When a neutral Li monovacancy in cubic Li3SrNb4O12 (space group No. 204) (40-atom host supercell, chemical potentials taken from the elemental phases) is calculated with DFT (LDA) (remark: doubtful: it includes the strain energy of another functional's geometry), the formation enthalpy is 2.68 eV. We ran DFT-r2SCAN on the (110) tetragonal RbIn4I5 surface (space group No. 87) (t_film = 7.7 Å) and found that its γ_surf is 0.09 J m⁻². We ran DFT-HSE06 on Ag-site Pt (site 1 of 2) in monoclinic Fr2Ag2HfSe4 (space group No. 5) (1/8 substitution) and found that its calculated ε(lowest unoccupied) − ε(highest occupied) is 1.286 eV, its total spin magnetic moment of the cell is 1 μB and its highest spin magnetic moment among all atomic sites is 0.500 μB. We ran DFT (LDA) on the (010) surface of ZrO2 (space group C2/m) (7.4 Å film) and found that its calculated minimum direct energy gap is 3.463 eV. In the lab, bulk ZrO2 (monoclinic, P21/c) shows a smallest direct gap of 5.3 eV (electron energy loss spectroscopy).